Computed values

compound & space group & system & lab value & theory & remark & result \\
\hline
Pd9AlIn2 & Immm & - & - & HSE06 & - & density of states within about 0.4 eV of the Fermi level 0.277 states/eV per atom; energy of mixing from Pd3In and Pd3Al in the I4/mmm structure -1.533 meV/atom \\
W$_2$Ti$_2$S$_7$Se & P3m1 & +3% biaxial strain in the (0001) plane & - & GFN1-xTB (tight binding) & doubtful: it relaxed to a cell whose proportions differ from the given one's by over 8% & density of states within about 0.4 eV of the Fermi level 0.582 states/eV per atom; energy relative to the unstrained cell 17.95 meV/atom; mean in-plane stress, positive in tension 5.221 GPa \\
Co$_4$Al$_4$SiGe & C2/m & - & - & N12 & - & density of states within about 0.4 eV of the Fermi level 0.596 states/eV per atom \\
Au2Ag8InSb & C2/m & at 5 GPa & - & r²SCAN & doubtful & density of states within about 0.4 eV of the Fermi level 0.230 states/eV per atom \\
TiAlRu$_2$ & C2/m & - & - & AM05 & - & density of states within about 0.4 eV of the Fermi level 0.644 states/eV per atom \\
Y4Hf3ZrSb4 & C2/m & - & - & PBEsol & - & density of states within about 0.4 eV of the Fermi level 0.904 states/eV per atom; shear modulus (Hill average) 46.59 GPa; Young's modulus (Hill average) 118.9 GPa; highest zone-centre vibration of the computed cell 213.2 cm⁻¹; energy of mixing from YZrSb and YHfSb in the I4/mmm structure -0.142 meV/atom; Poisson's ratio (Hill average) 0.276 \\
Al$_3$Rh$_3$NiPd$_2$Zn$_3$ & Imm2 & - & - & HISS & - & density of states within about 0.4 eV of the Fermi level 0.274 states/eV per atom \\
Ag$_4$Br$_2$I$_5$Cl & Cm & - & - & rVV10 & - & density of states within about 0.4 eV of the Fermi level 0.597 states/eV per atom; shear modulus (Hill average) 6.77 GPa; Young's modulus (Hill average) 18.46 GPa; highest zone-centre vibration of the computed cell 198.8 cm⁻¹; energy of mixing from Ag2BrCl3 and Ag2BrI3 in the Pm structure -5.150 meV/atom; Poisson's ratio (Hill average) 0.363 \\
Pd$_3$Mg & R$\bar{3}$m & - & - & AM05 & - & density of states within about 0.4 eV of the Fermi level 0.836 states/eV per atom \\
V2B & I4/mcm & - & - & HSE06 & - & density of states within about 0.4 eV of the Fermi level 0.411 states/eV per atom; highest zone-centre vibration of the computed cell 646.8 cm⁻¹ \\
TiNb$_2$Fe$_2$Pd & I4mm & - & - & PBEsol & - & density of states within about 0.4 eV of the Fermi level 0.916 states/eV per atom; shear modulus (Hill average) 71.61 GPa; Young's modulus (Hill average) 193.2 GPa; highest zone-centre vibration of the computed cell 326.2 cm⁻¹; energy of mixing from Ti3Fe2Pd and Nb3Fe2Pd in the P4/mmm structure -10.56 meV/atom; Poisson's ratio (Hill average) 0.349 \\
Ta$_3$W$_2$Cu & P4/mmm & - & - & LDA & - & density of states within about 0.4 eV of the Fermi level 0.824 states/eV per atom \\
CaMgNb$_2$B$_8$ & Immm & - & - & r2SCAN+SOC & - & density of states within about 0.4 eV of the Fermi level 0.203 states/eV per atom \\
Ti4Bi2Sb5As & Amm2 & -2.4% biaxial strain in the (010) plane & - & r2SCAN+D3(BJ)-ATM & - & density of states within about 0.4 eV of the Fermi level 0.367 states/eV per atom; energy relative to the unstrained cell 15.79 meV/atom; mean in-plane stress, positive in tension -5.120 GPa \\
Ag$_6$TeSe$_6$ & R$\bar{3}$m & - & - & PBEsol & - & density of states within about 0.4 eV of the Fermi level 0.433 states/eV per atom \\
CsK$_3$Cu$_3$Ag & Pmm2 & - & - & PBEsol & - & density of states within about 0.4 eV of the Fermi level 0.369 states/eV per atom; highest zone-centre vibration of the computed cell 241.3 cm⁻¹; energy of mixing from Cs4Cu3Ag and K4Cu3Ag in the Pmm2 structure 6.386 meV/atom \\
Ca$_8$ZnAg$_3$ & P422 & - & - & PBEsol & - & density of states within about 0.4 eV of the Fermi level 0.798 states/eV per atom; highest zone-centre vibration of the computed cell 179.3 cm⁻¹ \\
RuO2 & Pa-3 & - & - & r2SCAN+rVV10 & - & density of states within about 0.4 eV of the Fermi level 0.500 states/eV per atom \\
Y3Au2In & P4/mmm & - & - & PBEsol & - & density of states within about 0.4 eV of the Fermi level 0.707 states/eV per atom; highest zone-centre vibration of the computed cell 177.3 cm⁻¹ \\
Ba$_2$Mg$_2$Al$_5$Ga & C222 & - & - & HSE06 & - & density of states within about 0.4 eV of the Fermi level 0.300 states/eV per atom; highest zone-centre vibration of the computed cell 329.6 cm⁻¹; energy of mixing from BaMgGa3 and BaMgAl3 in the I-4m2 structure 14.18 meV/atom \\
FeRh$_3$AlGa & I4/mmm & - & - & HSE06 & - & density of states within about 0.4 eV of the Fermi level 0.268 states/eV per atom; spin polarisation near the Fermi level -32.63 %; largest spin moment on one atom 3.712 μB; energy of mixing from FeRh3Al2 and FeRh3Ga2 in the P4/mmm structure 0.449 meV/atom \\
Y$_2$Mn$_2$IrRuGe$_4$ & C222 & - & - & r2SCAN+rVV10 & - & density of states within about 0.4 eV of the Fermi level 0.367 states/eV per atom; spin polarisation near the Fermi level 35.34 %; largest spin moment on one atom 3.390 μB \\
Sc2NbSiO7 & Cm & on the lattice of Sc2NbVO7 & - & vdW-DF-cx & doubtful: a missing or small moment may come from starting with too little spin, or none & density of states within about 0.4 eV of the Fermi level 0.417 states/eV per atom \\
Sr4PdPt3As4 & C2 & - & - & optB88-vdW & - & density of states within about 0.4 eV of the Fermi level 0.423 states/eV per atom \\
W$_5$MoN$_6$ & P$\bar{6}$2m & - & - & SCAN & - & density of states within about 0.4 eV of the Fermi level 0.516 states/eV per atom \\
Gd$_2$YAg$_2$Al & I4mm & - & - & r²SCAN & - & density of states within about 0.4 eV of the Fermi level 0.683 states/eV per atom; spin polarisation near the Fermi level 20.45 %; highest zone-centre vibration of the computed cell 244.7 cm⁻¹; largest spin moment on one atom 7.330 μB; energy of mixing from Y3Ag2Al and Gd3Ag2Al in the P4/mmm structure 2.708 meV/atom \\
FeAsO$_4$ & I4$_1$md & - & FeAsO4 (P21/c): ordered moment = 4.01 μB (for Fe, 4.2 K, time-of-flight neutron powder diffraction) & PBEsol+SOC & - & density of states within about 0.4 eV of the Fermi level 0.258 states/eV per atom; largest spin moment on one atom 0.866 μB; largest orbital moment on one atom, in size 0.022 μB \\
TiMo3S5Se3 & P3m1 & - & - & HSE06 & - & density of states within about 0.4 eV of the Fermi level 0.352 states/eV per atom \\
Mg$_2$InHf$_3$Ir$_6$ & Immm & - & - & r2SCAN+SOC & - & density of states within about 0.4 eV of the Fermi level 0.255 states/eV per atom \\
Ag$_2$Sb$_2$O$_7$ & C2/m & - & - & PBEsol & - & density of states within about 0.4 eV of the Fermi level 0.311 states/eV per atom \\
Sc$_6$CuAuIn$_4$ & I4/mmm & -1.5% biaxial strain in the (001) plane & - & PBEsol & - & density of states within about 0.4 eV of the Fermi level 0.853 states/eV per atom; energy relative to the unstrained cell 2.167 meV/atom; mean in-plane stress, positive in tension -1.159 GPa \\
NbN & Pm$\bar{3}$m & - & - & MS0 & - & density of states within about 0.4 eV of the Fermi level 0.707 states/eV per atom \\